B2NP [Cmm2] was studied in r2SCAN+D3(BJ), where its computed smallest valence-to-conduction band gap at the same k-point equals 1.241 eV.
Experiment gives unstrained BeO (wurtzite, P63mc) a band gap of 10.6 eV. zinc-blende BeO (biaxial ε_∥ = -0.8%, (111) plane) was studied in GW (G₀W₀@PBE), where its computed smallest valence-to-conduction band gap at the same k-point equals 10.23 eV.
ScGaN2 [P4/mmm] (+1% biaxial strain in the (100) plane) was studied in HSEsol, where its computed smallest valence-to-conduction band gap at the same k-point equals 0.975 eV.
Cs4MgAs2Cl12 [R-3m] (biaxial ε_∥ = -0.5%, (10-10) plane) was studied in HSE06@PBE, where its computed smallest valence-to-conduction band gap at the same k-point equals 4.148 eV.